Computed values

HfTi3Si2Ge2 (No. 6) (+1% strain applied along the [100] axis) was studied in PBE, where its mean density of states in a window of roughly ±0.2 eV centred on EF equals 0.298 states/eV per atom, its ΔE vs. the undeformed cell equals 1.196 meV per atom and its tension-positive uniaxial stress equals 2.312 GPa.
Nb4Al3C6 (P63/mmc) was studied in MACE-MPA-0 (machine-learned potential), where its C44 equals 143.8 GPa, its polycrystalline Poisson's ratio ν (Hill average) equals 0.286, its aggregate compressional wave velocity VP equals 8.549 km s⁻¹, its polycrystalline transverse sound velocity equals 4.678 km s⁻¹ and its θD from elastic constants equals 689.3 K.
Within PBEsol, BaCaMn2O6 (P4/mmm) (remark: not the ground state) is found to have a magnetic moment of 0.60 μB per atom.
Within r2SCAN+rVV10, Ge2SSe (No. 6) ((001) biaxial strain, ε = +2%) is found to have an average volume per atom of 23.2 Å3/atom.
Within SevenNet-0+D3(BJ) (machine-learned potential), BiVC2 (No. 186) ((0001) biaxial strain, ε = -2.4%) (remark: doubtful: it relaxed to a cell whose proportions differ from the given one's by over 8%) is found to have an average volume per atom of 14.2 Å3/atom.
Within rigid-ion Morse (force field), rhombohedral barium titanate (+1% strain applied along the [0001] axis) (remark: doubtful) is found to have an average volume per atom of 12.9 Å3/atom. In the lab, unstrained BaTiO3 (R3m) shows a volume of 12.84 Å³/atom (diffraction).
hafnium ditelluride (No. 164) was studied in vdW-DF-C09 (remark: doubtful), where its Drude plasma frequency for light polarized in the basal plane equals 3.149 eV.
TaNbP2 (No. 156) was studied in PBE (remark: doubtful), where its mean density of states in a window of roughly ±0.2 eV centred on EF equals 0.417 states/eV per atom.